PBEsol run on PtMg₂ [Fm3̄m], in the PtIn₂ lattice (remark: without LO-TO splitting) finished: highest optical phonon frequency at Γ = 239 cm-1
LDA run on Ru₄Pt₂NiAl₇ [P4mm] finished: D(E) averaged from about 0.4 eV below to about 0.4 eV above E_F = 0.450 states/eV per atom
PBE+U run on strontium titanium trioxide [P4mm] finished: atomic volume = 12.4 Å³ per atom [measured: SrTiO3 (Pm-3m): volume 11.91 Å³/atom (diffraction)]
r2SCAN+D3(BJ) run on Ga8Se5S3 [P3m1], -0.5% biaxial strain in the (0001) plane finished: unit-cell parameter a = 3.671 Å, unit-cell edge length c = 31.88 Å, ρ_calc = 4.681 g/cc, mean distance to the closest neighbouring atom = 2.401 Å, shortest bond length from Se to its first coordination sphere = 2.431 Å, distance from Se to its farthest first-shell neighbor = 2.432 Å
mBJ run on Pb₂SrTi₃O₉ [Amm2] finished: hole conductivity effective mass (directional harmonic mean) = 0.854 m₀
PBEsol run on TaNbC2 [R-3m], +1.5% uniaxial strain along [0001] (remark: without LO-TO splitting) finished: highest optical phonon frequency at Γ = 663 cm-1
PBEsol run on PdNi₂ [C2/c], +0.8% biaxial strain parallel to (010) finished: magnetic moment = 0.58 μB per atom
PBEsol run on Mn₂FeNi [P4/mmm], -0.75% biaxial strain parallel to (100) finished: D(E) averaged from about 0.2 eV below to about 0.2 eV above E_F = 0.996 states/eV per atom, mean magnitude of the group velocity on the Fermi surface = 2.346 10⁵ m/s, spin polarization near the Fermi level = 28.47 %, largest local magnetic moment (spin contribution) = 2.776 Bohr magnetons, strain energy per atom = 0.741 meV atom⁻¹, direction-averaged in-plane stress σ_ip (positive for tension) = -1.149 GPa
PBE+rVV10L run on PbAs2S2Te2 [R-3m] finished: atomic volume = 25.9 Å³ per atom
PBE run on ZrSiC2 [P3m1] finished: effective mass of electrons = 0.52 m₀
SevenNet-0 (machine-learned potential) run on MnVAs₂ [P3̄m1] finished: atomic volume = 16.1 Å³ per atom
PBE run on BaSrCd₄As₄ [P3̄m1], P = 1 GPa (remark: doubtful: the gap is so narrow that the bands may be inverted) finished: hole conductivity effective mass (directional harmonic mean) = 0.059 m₀
r2SCAN+rVV10 run on HfZrTi₂Re₈ [P3m1] (remark: doubtful: it includes the strain energy of another functional's geometry) finished: formation energy from the elements = -0.32 eV atom⁻¹
RPBE run on molybdenum(IV) oxide, sheet, strained +1% along both in-plane axes finished: E_vac − E_CBM = 5.81 eV
rigid-ion Morse (force field) run on ZrTiO4 [Pmn21], +1.6% biaxial strain in the (010) plane finished: atomic volume = 19.6 Å³ per atom
PBEsol run on NbCrSi [P6̄2m] finished: D(E) averaged from about 0.2 eV below to about 0.2 eV above E_F = 0.512 states/eV per atom
r2SCAN+rVV10 run on HfZr₆TiN₈ [P2/m] finished: D(E) averaged from about 0.4 eV below to about 0.4 eV above E_F = 0.330 states/eV per atom
PBE+D3(BJ) run on ordered In₀.₅Ga₀.₅Se [R3m], +2% biaxial strain parallel to (0001) (remark: without LO-TO splitting) finished: highest optical phonon frequency at Γ = 259 cm-1
PBE run on zinc-blende mercury monoxide (remark: doubtful; without LO-TO splitting) finished: highest optical phonon frequency at Γ = 163 cm-1
PBE+D3(BJ) run on ZrSn₃S₂Se₆ [P3m1] finished: atomic volume = 24.6 Å³ per atom
WC run on ZrTi₂N₃ [Immm] finished: D(E) averaged from about 0.2 eV below to about 0.2 eV above E_F = 0.422 states/eV per atom
rigid-ion Morse (force field) run on Ba2TiSnO6 [P4/mmm], +0.75% biaxial strain in the (001) plane finished: strain energy per atom = 1.205 meV atom⁻¹, direction-averaged in-plane stress σ_ip (positive for tension) = 1.892 GPa
r2SCAN+D3(BJ) run on W₂Mo₂S₅Se₃ [P3m1], +2.4% biaxial strain parallel to (0001) finished: frequency of the lowest Γ-point optical mode (negative values denote imaginary frequencies) = 17.40 cm-1
PBEsol run on ordered HgSe₀.₇₅Te₀.₂₅ [Pmm2] finished: Voigt–Reuss–Hill shear modulus = 14.03 GPa, aggregate Young's modulus Y (VRH) = 38.39 GPa, Poisson's ratio (Voigt–Reuss–Hill average) = 0.368, aggregate compressional wave velocity V_P = 2.903 km/s, speed of sound (shear waves, polycrystal) = 1.326 km/s, Debye temperature Θ_D from the average sound velocity = 142.6 K
r2SCAN+rVV10 run on GaSc₃O₆ [R3], +2% biaxial strain parallel to (0001) finished: hole conductivity effective mass (directional harmonic mean) = 1.188 m₀
Vashishta (force field) run on wurtzite indium monophosphide [P6₃mc], -2% biaxial strain parallel to (0001) finished: strain energy per atom = 7.832 meV atom⁻¹, direction-averaged in-plane stress σ_ip (positive for tension) = -2.501 GPa
PET-OMAD-S+D3(BJ) (machine-learned potential) run on TaMo₂ReS₈ [Pmm2], -1.5% (010) biaxial strain, out-of-plane dimension fixed finished: strain energy per atom = 7.344 meV atom⁻¹, direction-averaged in-plane stress σ_ip (positive for tension) = -4.860 GPa
PBE run on FeCoNi [Imm2], +2% biaxial strain parallel to (001) finished: atomic volume = 11.5 Å³ per atom
PBE+U run on MnBiBO₄ [Cmce] finished: atomic volume = 14.8 Å³ per atom
LDA run on magnesium metasilicate [Pbcn], -4.5% (010) biaxial strain, out-of-plane dimension fixed finished: effective mass of electrons = 0.46 m₀
PBE+D3(BJ) run on 3R-MoS2 [R3m], +0.8% uniaxial strain along [11-20] finished: unit-cell parameter a = 3.154 Å, unit-cell edge length c = 17.92 Å, ρ_calc = 5.141 g/cc, mean distance to the closest neighbouring atom = 2.397 Å, shortest bond length from S to its first coordination sphere = 2.397 Å, distance from S to its farthest first-shell neighbor = 2.404 Å [measured: unstrained MoS2 (3R, R3m): density 5.0098 g/cm³ (single crystal); unstrained MoS2 (molybdenite-3R, R3m): a = 3.16, c = 18.45 Å]
GFN1-xTB (tight binding) run on zirconium disulphide, sheet, +1.5% uniaxial strain along the shortest lattice vector, other dimensions fixed finished: strain energy per atom = 1.445 meV atom⁻¹, uniaxial stress (tension positive) = 0.737 N/m